Formula & Space group & measured & Functional & Result \\
\hline
I$_6$InRb$_2$Y & R3 & - & r2SCAN+rVV10 & EFG V$_{zz}$ (Y) 0.65 ×10²¹ V/m²; Y quadrupolar asymmetry parameter η$_Q$ 0.00; EFG V$_{zz}$ (In) 1.96 ×10²¹ V/m²; In quadrupolar asymmetry parameter η$_Q$ 0.00; magnitude of the In quadrupole coupling constant 36.5 MHz; In NQR frequency ν$_{NQR}$ (highest line) 6.08 MHz \\
MgRhY & Pnma & - & r2SCAN & interband imaginary permittivity ε″ at 0.5 eV 47; interband imaginary permittivity ε″ at 0.75 eV 36; interband imaginary permittivity ε″ at 1 eV 38; interband imaginary permittivity ε″ at 1.25 eV 32; interband imaginary permittivity ε″ at 1.5 eV 25; interband imaginary permittivity ε″ at 2 eV 20 \\
Mn$_2$Pd$_3$Zn & P2/m & - & r2SCAN & DOS at the Fermi level 0.14 per eV per atom \\
Na3YNp2Se6 & C2/m & - & r2SCAN+rVV10 & μ$_{0M}$ 0.30 T \\
NaI·H2O & Pmma & - & r2SCAN+rVV10 & conduction-band mass along the layers 0.37 mₑ; electron DOS mass m$_{de}$ 0.34 mₑ; N$_C$ (300 K) 5e+18 per cm³; energy separation to the next conduction band 0.68 eV; hole effective mass m$_p$* 1.6 mₑ; in-plane hole effective mass m*$_h$,∥ 1.7 mₑ \\
AgAs$_4$Au$_3$Ba$_2$ & P$\bar{4}$m2 & - & r2SCAN & EFG V$_{zz}$ (Ba) -0.64 ×10²¹ V/m²; Ba quadrupolar asymmetry parameter η$_Q$ 0.28; magnitude of the Ba quadrupole coupling constant 3.65 MHz; Ba NQR frequency ν$_{NQR}$ (highest line) 1.85 MHz; EFG V$_{zz}$ (Ag) 1.02 ×10²¹ V/m²; Ag quadrupolar asymmetry parameter η$_Q$ 0.00 \\
Ag8SnSe6 & Pmn21 & band gap = 0.83 eV (optical absorption edge) & HSE06 & theoretical electronic band gap 0.84 eV \\
CuF$_6$InTl$_2$ & Fm$\bar{3}$m & - & HSE06 & theoretical electronic band gap 2.21 eV \\
BiCuP$_2$Se$_6$ & R$\bar{3}$ & - & r2SCAN shifted to the HSE06 gap with spin–orbit coupling & index of refraction at 589 nm for light polarized perpendicular to the c-axis 4.54; n (E ∥ c, λ = 589 nm) 3.53 \\
BiCrO4 & Fddd & - & r2SCAN+U & ρλ product along the least favorable axis 737 ×10⁻¹⁶ Ω m²; degree of spin polarization of the current 100 % \\
K2NpGeS4 & P2/m & - & r2SCAN+rVV10 & Np spin moment magnitude (with SOC) 2.79 Bohr magnetons \\
LiCuPtO4 & Imma & - & r2SCAN & Cu spin moment magnitude (with SOC) 0.99 Bohr magnetons \\